{"compound": "Ba₂NiTeO₆", "space_group": "No. 164", "method": "r²SCAN+U", "density ρ [g/cm³]": 6.14, "energy above the convex hull of competing phases [meV atom⁻¹]": 73}
{"compound": "hexagonal beryllium nitride", "method": "r²SCAN+rVV10", "density ρ [g/cm³]": 2.71, "energy above the convex hull of competing phases [meV atom⁻¹]": 31, "cohesion energy [eV atom⁻¹]": 5.48, "measured": "density 2.71 g/cm³ (β, hexagonal, theoretical density)"}
{"compound": "Rb₂Nb₂F₁₁", "space_group": "No. 139", "method": "HSE06", "theoretical band gap [eV]": 0.06}
{"compound": "Zr₃Rh₂IrBi₃", "space_group": "No. 44", "method": "r²SCAN+D4", "density ρ [g/cm³]": 10.95, "energy above the convex hull of competing phases [meV atom⁻¹]": 0}
{"compound": "cotunnite-type titanium dioxide", "space_group": "No. 62", "system": "ISPIN = 1", "method": "r²SCAN+U", "ΔH_f [eV atom⁻¹]": -3.03, "measured": "TiO2 (phase not stated): formation enthalpy -939.7 kJ/mol (298.15 K)"}
{"compound": "Sr₂Cd", "space_group": "No. 139", "method": "r²SCAN", "density ρ [g/cm³]": 3.94, "energy above the convex hull of competing phases [meV atom⁻¹]": -14, "cohesion energy [eV atom⁻¹]": 1.79, "electronic density of states at the Fermi level N(E_F) [per eV per atom]": 0.82}
{"compound": "CoPtBe2", "space_group": "I4/mmm", "method": "r²SCAN", "V/N [Å3/atom]": 9.9}
{"compound": "Rb2CuF4", "space_group": "Cmce", "method": "r²SCAN", "density ρ [g/cm³]": 4.32, "energy above the convex hull of competing phases [meV atom⁻¹]": -28, "cohesion energy [eV atom⁻¹]": 3.82}
{"compound": "Rh₄Pb₅", "space_group": "No. 69", "method": "r²SCAN", "V/N [Å3/atom]": 21.2, "measured": "volume 20.69 Å³/atom (diffraction)"}
{"compound": "Be₄In₃Al₅S₁₆", "space_group": "No. 6", "method": "r²SCAN", "net magnetic moment μ [μ_B/atom]": 0.00}
{"compound": "SrCa₂N₂", "space_group": "No. 164", "method": "r²SCAN", "density ρ [g/cm³]": 3.52, "energy above the convex hull of competing phases [meV atom⁻¹]": 37, "cohesion energy [eV atom⁻¹]": 3.93}
{"compound": "TlAuI₂", "space_group": "No. 12", "method": "HSE06", "V/N [Å3/atom]": 48.1}